DFT results

r²SCAN predicts that Au6Sn2Bi [C2/c] has a lattice parameter a of 11.59 angstrom, a cell parameter along the b axis of 9.512 angstrom and a c-axis length of 7.751 angstrom.

r2SCAN+rVV10 gives monoclinic AgPtO2 [C2/m, monoclinic] an enthalpy of formation of -0.45 eV atom⁻¹.

PET-OMat-S (machine-learned potential) gives Si_Ga (site 2 of 3) in orthorhombic Ga4Pd3PtBa2 [C222, orthorhombic] (1 in 12) a substitution energy of 0.21 eV.

r2SCAN+rVV10 predicts that orthorhombic NiTaGe [Pnma, orthorhombic] has an enthalpy of formation of -0.47 eV atom⁻¹.

PBEsol predicts that V substituting for P in Ag3PS4 [Pmn21] (1 in 4) has a calculated widest band gap in the vicinity of the Fermi level of 0.852 eV and a calculated energy of the lowest unoccupied state relative to the highest occupied state of 0.852 eV. When undoped Ag3PS4 (Pmn21) is measured, the optical gap is 2.43 eV (at room temperature, by diffuse reflectance).

r²SCAN predicts that Fe substituting for Ge in Cu2CdGeSe2Te2 [C2] (1 in 4) has a calculated energy of the lowest unoccupied state relative to the highest occupied state of 0.000 eV.

PBEsol gives In_Ge (site 3 of 3) in orthorhombic Pt3NbCa2Ge4 [C222, orthorhombic] (1 in 12) a substitution energy of 1.37 eV.

HISS gives Pt_Pd (site 1 of 5) in orthorhombic Ag5Pd7 [Pmm2, orthorhombic] (1 in 21) an electronic density of states near the Fermi level (within about 0.4 eV) of 0.425 states/eV per atom.

r²SCAN predicts that F substituting for O (site 1 of 3) in Mg3MnO4 [Pmmm] (1 in 16) has a lattice parameter a of 3.017 angstrom, a cell parameter along the b axis of 4.291 angstrom, a c-axis length of 6.112 angstrom, a mean dopant-site bond length (CN = 6) of 2.237 angstrom and a relative change in volume per atom of 2.330 %.

HSE06 gives the (100) facet of tetragonal Pd6LaTe2 [I4mm, tetragonal] (4.1 Å film) (remark: doubtful: it includes the strain energy of another functional's geometry) an E_surf of 0.86 J m-2.

r²SCAN gives the (110) facet of cubic InAgAuY [F-43m, cubic] (9.7 Å film) an electron work function of 3.83 eV.

GW (G0W0@r2SCAN) predicts that Au_Zn (site 2 of 2) in monoclinic Ta2Zn3O8 [C2/c, monoclinic] (1 in 6) has a calculated widest band gap in the vicinity of the Fermi level of 2.039 eV and a calculated energy of the lowest unoccupied state relative to the highest occupied state of 2.039 eV. In the lab, undoped Ta2Zn3O8 (C2/c) shows a band gap of 4.5 eV (powder, UV-Vis diffuse reflectance).

PBEsol predicts that the (11-20) facet of rhombohedral InNi2La [R-3m, rhombohedral] (11.1 Å film) has an E_surf of 1.29 J m-2.

HSE06+D3 predicts that an atomically thin sheet of triclinic ordered SnS0.5Se1.5 [P-1, triclinic] (2 layers) has a cleavage energy of 0.21 J m-2.

LDA predicts that the (100) facet of orthorhombic Al3Ga2As3Sb2 [Imm2, orthorhombic] (8.3 Å film) has an electron affinity χ of 4.18 eV.

r²SCAN gives triclinic ordered WTe2.5Se0.5 [P1, triclinic] an electronic density of states near the Fermi level (within about 0.4 eV) of 0.380 states/eV per atom.

mTASK predicts that the (11-20) facet of trigonal Be2CaP2 [P-3m1, trigonal] (9.3 Å film) has an electron affinity χ of 1.67 eV.

HSE06 gives Y_Sc in a sheet of scandium sesquiselenide (1 in 14) an ionization potential (IP) of 7.01 eV.

PBEsol predicts that the (110) surface of ScHfIr2 [P4/mmm] (11.0 Å film) has an electronic density of states near the Fermi level (within about 0.2 eV) of 0.676 states/eV per atom.

r²SCAN predicts that the (110) surface of SrCaGe [F-43m] (7.8 Å film) has an E_surf of 0.71 J m-2.

PBEsol gives V_Ru^{0} in hexagonal RuYP [P-62m, hexagonal] (27-atom cell, from the pure elements) a formation energy E_f of 1.07 eV.

MACE-MPA-0 (machine-learned potential) predicts that tetragonal Al4AuPd [P4/mmm, tetragonal] has a G_Hill of 41.02 GPa, an aggregate Young's modulus Y (VRH) of 109.2 GPa, an elastic tensor component C11 of 163.2 GPa, an elastic tensor component C12 of 70.62 GPa, an elastic tensor component C13 of 87.65 GPa and an elastic tensor component C33 of 150.5 GPa.

r²SCAN gives orthorhombic ZnMgSrBaN [Pmmm, orthorhombic] a mean atomic volume of 25.9 Å^3/atom.

LAK predicts that Au_W in α-tungstic oxide [P4/nmm, tetragonal] (1 in 8) (remark: doubtful: it includes the strain energy of another functional's geometry) has a substitution energy of 13.56 eV.

HSE06 predicts that tetragonal BiAgF4 [P4/mmm, tetragonal] has a calculated minimum vertical band gap of 4.045 eV.

HSE06 predicts that Rb4Ag2As2SeS7 [P1] (close pair) has a lattice parameter a of 7.846 angstrom, a cell parameter along the b axis of 11.31 angstrom, a c-axis length of 11.64 angstrom and a minimum Se–Se separation of 3.541 angstrom.

r2SCAN+D3(BJ) predicts that an atomically thin sheet of orthorhombic NiTaTe2 [Pmna, orthorhombic] (1 layer) has an enthalpy of formation of -0.32 eV atom⁻¹.

LDA predicts that Au_Ge in cubic magnesium orthogermanate [Fd-3m, cubic] (1 in 8) has a M_tot per cell of 3 μ_B and a largest atomic spin magnetic moment of 1.030 μ_B.

DD-PBE0 predicts that As substituting for Al in elpasolite Rb2NaAlF6 [Fm-3m] (1 in 4) has a calculated widest band gap in the vicinity of the Fermi level of 9.445 eV and a calculated energy of the lowest unoccupied state relative to the highest occupied state of 9.445 eV.

PET-OMAD-S (machine-learned potential) gives germanium-I a mean atomic volume of 22.8 Å^3/atom. Experiment gives Ge (Fd-3m) a volume of 22.63 Å³/atom (298 K, diffraction).

r2SCAN+D3(BJ)-ATM gives the (100) facet of orthorhombic SnZnSc [Pnma, orthorhombic] (13.3 Å film) an electron work function of 4.39 eV.

WC predicts that the (100) facet of tetragonal AlAg2 [P4/nmm, tetragonal] (5.7 Å film) (remark: doubtful: it includes the strain energy of another functional's geometry) has an E_surf of 0.95 J m-2.